First-principles data

Q: What does GGA-PBE give for MoReS4 (Pmma) (+1.5% uniaxial strain along [010])?
A: The DOS within ~0.4 eV of EF is 0.439 states/eV per atom.

Q: What does rev-vdW-DF2 give for Ti2TaCo3 (Cm)?
A: The DOS within ~0.4 eV of EF is 1.003 states/eV per atom.

Task: estimate the GGA-PBE result for KCo2In9 (P6/mmm) (at 1 GPa).
Answer: DOS within ~0.4 eV of EF 0.355 states/eV per atom

Q: What does LDA give for Na4Cr4PAs3 (Pmm2)?
A: The DOS within ~0.4 eV of EF is 0.527 states/eV per atom, the spin polarization near EF is -15.86 % and the maximum local spin moment is 2.303 Bohr magnetons.

Task: estimate the PBE+D3(BJ) result for NbSTe (P-3m1) (on the lattice of MoSTe) (remark: doubtful).
Answer: DOS within ~0.4 eV of EF 0.795 states/eV per atom

Q: What does GGA-PBEsol give for CoPtNi4Cu2 (P3m1) (at 5 GPa)?
A: The DOS within ~0.4 eV of EF is 1.203 states/eV per atom, the spin polarization near EF is -60.02 % and the maximum local spin moment is 1.690 Bohr magnetons.

Task: estimate the GGA-PBE result for TiRu3O8 (C2/m) (-3% uniaxial strain along [001], other dimensions held).
Answer: DOS within ~0.4 eV of EF 0.687 states/eV per atom

Q: What does r²SCAN give for KCoF3 (P4/mmm) (at 1.5 GPa)?
A: The DOS within ~0.4 eV of EF is 0.692 states/eV per atom and the maximum local spin moment is 2.728 Bohr magnetons.
Experimentally, KCoF3 (P4/mmm) at ambient pressure has an ordered moment of 3.33 μB (powder, for Co, neutron diffraction).

Task: estimate the GGA-PBE result for WPO5 (Pnma) (+1% biaxial strain in the (001) plane) (remark: doubtful).
Answer: DOS within ~0.4 eV of EF 0.363 states/eV per atom

Q: What does LDA give for CaMnSnO4 (Imma) (+2% uniaxial strain along [100]) (remark: doubtful)?
A: The DOS within ~0.4 eV of EF is 0.157 states/eV per atom and the spin polarization near EF is 57.87 %.

Q: What does r²SCAN give for Ti4CN3 (Pmmm) (at 9 GPa)?
A: The DOS within ~0.4 eV of EF is 0.347 states/eV per atom.

Q: What does PBE+D3(BJ) give for ScB5N6 (P3m1) (remark: doubtful: the average over energy may be far from the value at the Fermi level itself, and can even change the other way)?
A: The DOS within ~0.4 eV of EF is 0.105 states/eV per atom.

Q: What does GFN1-xTB (tight binding) give for SnSi7C5Ge3 (Pm) (+1.5% biaxial strain in the (010) plane, other dimensions held)?
A: The DOS within ~0.4 eV of EF is 0.232 states/eV per atom.

Q: What does r²SCAN give for VZr (Pm-3m)?
A: The DOS within ~0.4 eV of EF is 0.578 states/eV per atom and the maximum local spin moment is 2.523 Bohr magnetons.

Task: estimate the GGA-PBEsol result for MnCoPt6 (P4mm) (+1% uniaxial strain along [100]).
Answer: DOS within ~0.4 eV of EF 1.123 states/eV per atom, maximum local spin moment 3.650 Bohr magnetons, strain energy Es 1.029 meV atom⁻¹ and uniaxial stress σ (positive in tension) 2.232 GPa

Q: What does GGA-PBE give for HfZr2TiSi4 (Pm)?
A: The DOS within ~0.4 eV of EF is 0.353 states/eV per atom.

Q: What does vdW-DF-cx give for MgV2O4 (I41/amd) (+1% biaxial strain in the (001) plane)?
A: The DOS within ~0.4 eV of EF is 0.651 states/eV per atom.

Task: estimate the SCAN result for TiMoTe4 (P21/m) (+3% biaxial strain in the (001) plane, other dimensions held).
Answer: DOS within ~0.4 eV of EF 0.402 states/eV per atom

Task: estimate the revPBE result for Fe3C (Pnma) (-2.4% biaxial strain in the (001) plane, other dimensions held).
Answer: DOS within ~0.4 eV of EF 0.876 states/eV per atom, spin polarization near EF -7.37 % and maximum local spin moment 1.854 Bohr magnetons

Q: What does WC give for PdFe (R-3m) (remark: not the ground state)?
A: The DOS within ~0.4 eV of EF is 1.176 states/eV per atom and the maximum local spin moment is 2.445 Bohr magnetons.
Experiment gives PdFe (P4/mmm) an ordered moment of 2.9 μB (for Fe, neutron diffraction).

Task: estimate the GGA-PBE result for Ni3N4 (Fd-3m).
Answer: DOS within ~0.4 eV of EF 0.559 states/eV per atom

Task: estimate the r2SCAN+D4 result for Au4C2N3F3 (P-62m) (remark: doubtful).
Answer: DOS within ~0.4 eV of EF 0.533 states/eV per atom

Task: estimate the AM05 result for Cr3PO7 (R3m).
Answer: DOS within ~0.4 eV of EF 0.294 states/eV per atom, spin polarization near EF 96.53 % and maximum local spin moment 2.890 Bohr magnetons

Q: What does GGA-PBEsol give for C14 Laves phase TiFe2 (P63/mmc) (-1% biaxial strain in the (11-20) plane)?
A: The DOS within ~0.4 eV of EF is 1.294 states/eV per atom, the spin polarization near EF is -10.50 %, the maximum local spin moment is 0.923 Bohr magnetons and the mean in-plane stress (negative in compression) is -3.634 GPa.
In experiments on TiFe2 (P63/mmc), the ordered moment is 1.4 μB (for Fe, the largest, on the 6h site, at 4 K).

Q: What does GGA-PBE give for In5GaN5Sb (P3m1)?
A: The DOS within ~0.4 eV of EF is 0.153 states/eV per atom.

Task: estimate the AM05 result for Ni5AuZn6 (Pmmm) (+1% uniaxial strain along [100]).
Answer: DOS within ~0.4 eV of EF 0.348 states/eV per atom

Q: What does GFN1-xTB (tight binding) give for NbW2MoS8 (P3m1) (-3% biaxial strain in the (0001) plane, other dimensions held)?
A: The DOS within ~0.4 eV of EF is 0.256 states/eV per atom, the strain energy Es is 20.49 meV atom⁻¹ and the mean in-plane stress (negative in compression) is -6.966 GPa.

Q: What does GGA-PBE give for CoFe (Imma)?
A: The DOS within ~0.4 eV of EF is 1.172 states/eV per atom, the spin polarization near EF is -48.05 %, the maximum local spin moment is 2.613 Bohr magnetons and the relative energy E_rel (reference: R-3m ordering) is -5.971 meV atom⁻¹.
Experimentally, Fe0.5Co0.5 (B2, Pm-3m) has an ordered moment of 3 μB (for Fe, ordered alloy, approximate value, polarised neutron diffraction).

Q: What does GGA-PBEsol give for HfTaFe4 (P63mc) (+1.5% biaxial strain in the (0001) plane)?
A: The DOS within ~0.4 eV of EF is 1.057 states/eV per atom, the spin polarization near EF is -8.04 % and the maximum local spin moment is 1.817 Bohr magnetons.

Task: estimate the GGA-PBE result for TaNb5N6 (P-6m2) (+2.4% biaxial strain in the (0001) plane).
Answer: DOS within ~0.4 eV of EF 0.247 states/eV per atom, strain energy Es 25.70 meV atom⁻¹ and mean in-plane stress (negative in compression) 15.53 GPa

Task: estimate the WC result for HfZr2NbO8 (P-4m2) (remark: doubtful).
Answer: DOS within ~0.4 eV of EF 0.253 states/eV per atom

Q: What does rev-vdW-DF2 give for CsOs2O6 (Fd-3m) (at 12 GPa)?
A: The DOS within ~0.4 eV of EF is 0.557 states/eV per atom.